DFT results

Within r2SCAN, YWN2(001) [Pnma] (15.6 Å thick film) (remark: doubtful) is found to have a work function of 4.29 eV.

Co4Ni [Immm] was studied in SevenNet-0 (machine-learned potential), where its wavenumber of the lowest-lying optical phonon at the Brillouin zone centre (negative if imaginary) equals 104.1 cm⁻¹.

Within HSE06, Hg substituting for Al in Rh3Al [I4/mmm] (1 out of 8) is found to have a substitution energy of 2.92 eV.

Within LDA, Rb3O4F(100) [I4/mmm] (6.1 Å thick film) is found to have a work function of 3.78 eV.

NaBaAgSnSe4(100) [I-4] (7.4 Å thick film) was studied in PBEsol, where its electron affinity equals 3.78 eV.

ZnGeN2(11-20) [R3m] (9.6 Å thick film) was studied in r2SCAN, where its theoretical electronic band gap equals 0.51 eV. In the lab, bulk ZnGeN2 (beta-NaFeO2-type orthorhombic, Pna21) shows a band gap of 3.4 eV (powder, UV-vis diffuse reflectance).

Within r2SCAN, ordered V3W0.5Mo0.5 [P4/mmm] is found to have a cell parameter a of 4.280 Å and a c of 6.042 Å.

As3Se2SCl3 [R3] was studied in rVV10, where its formation energy equals -0.49 eV/atom.

A neutral Ba vacancy in BaNpP2O8 [C2/c] (48-atom supercell, referenced to the pure elements) was studied in PBEsol, where its formation energy equals 7.90 eV.

Ta3In [P4/mmm] was studied in PET-OMat-S (machine-learned potential), where its VRH shear modulus G equals 54.53 GPa, its VRH Young's modulus equals 145.9 GPa, its elastic stiffness constant C11 equals 193.0 GPa, its elastic stiffness constant C12 equals 129.1 GPa, its elastic stiffness constant C13 equals 133.8 GPa and its elastic stiffness constant C33 equals 170.8 GPa.

Within r²SCAN+rVV10, O substituting for F (site 1 of 2) in MgMoF6 [C2/m] (1 out of 24) is found to have a theoretical largest gap near E_F of 3.076 eV and a theoretical gap between the highest occupied and lowest unoccupied levels of 0.559 eV.

Ti3IrRh2(110) [P4/mmm] (8.2 Å thick film) was studied in r2SCAN, where its ⟨d_NN⟩ equals 2.585 Å, its geometric slab thickness excluding atomic radii equals 6.699 Å and its closest atom–atom distance equals 2.525 Å.

Within GFN1-xTB (tight binding), a neutral P-on-N antisite defect in B2NP [P-4m2] (periodic cell with 64 atoms) is found to have a theoretical largest gap near E_F of 2.409 eV and a theoretical gap between the highest occupied and lowest unoccupied levels of 2.409 eV.

KCuTe [P63/mmc] was studied in r2SCAN, where its cell parameter a equals 4.440 Å and its c equals 10.07 Å. Experiment gives it a = 4.46, c = 9.95 Å (diffraction).

Within rVV10, AtCl3 [Cmc21] is found to have a bulk modulus B of 15 GPa.

Se substituting for S (site 1 of 3) in a sheet of InAlS3 (1 out of 24) was studied in r2SCAN, where its ionization energy equals 7.10 eV.

Ba3Pd2Cu2(010) [C2/m] (10.9 Å thick film) was studied in r2SCAN, where its work function equals 2.51 eV.

Within r2SCAN, ordered In2S1.5Se1.5(100) [C2] (19.6 Å thick film) is found to have a γ_surf of 0.38 J/m2.

Ca3Co4Ga2 [C2/m] was studied in HSE06, where its theoretical electronic band gap equals 0.00 eV.

Within MS1, a neutral Cd vacancy (site 2 of 6) in Cd6SeTe5 [P3m1] (periodic cell with 36 atoms) (remark: doubtful: the moment doesn't fit the electron count, so bands are partly filled on this k-mesh) is found to have a total magnetic moment per cell of 0.993 μB and a largest on-site spin moment of 0.158 μB.

A (101) thin film of Ta5Nb2 (slab thickness ca. 10 Å, Miller indices {710} referred to the underlying cubic lattice) was studied in r2SCAN, where its near-Fermi-level density of states (DOS, window half-width ≈ 0.2 eV) equals 0.992 states/eV per atom.

A neutral Sc-on-Y antisite defect (site 2 of 4) in Y4ScSe7 [Cm] (36-atom supercell, referenced to the pure elements) was studied in vdW-DF2 (remark: doubtful: it includes the strain energy of another functional's geometry), where its formation energy equals 0.24 eV.

A 2D slab of NbS2 [R-3m] (number of layers: 1) was studied in r²SCAN+D3(BJ), where its near-Fermi-level density of states (DOS, window half-width ≈ 0.2 eV) equals 0.620 states/eV per atom.

A neutral Ni vacancy (site 3 of 5) in MnNi14As [P4/mmm] (periodic cell with 32 atoms) was studied in BEEF-vdW, where its near-Fermi-level density of states (DOS, window half-width ≈ 0.4 eV) equals 1.303 states/eV per atom, its degree of spin polarisation around E_F equals -46.82 %, its total magnetic moment per cell equals 19.99 μB and its largest on-site spin moment equals 3.316 μB.